First-principles data

GGA-PBEsol predicts that a slab model of the (110) surface of ScAg (thickness ~7 Å, Lu replacing the outermost Sc atoms) has a work function φ of 3.64 eV. MS2 gives lutecium(0001) surface [P63/mmc] (film thickness 10.9 Å) a work function φ of 3.49 eV. As measured, Lu (P63/mmc) has a work function of 3.3 eV (experimental value quoted from Michaelson's 1977 compilation). GGA-PBE predicts that WC-type tantalum(IV) carbide(11-20) surface (film thickness 6.1 Å) has a work function φ of 3.97 eV. As measured, TaC (Fm-3m) has a work function of 3.8 eV. GGA-PBE predicts that ordered Hf0.5Ti0.5Si2(010) surface [Amm2] (film thickness 7.2 Å) has a work function φ of 4.51 eV.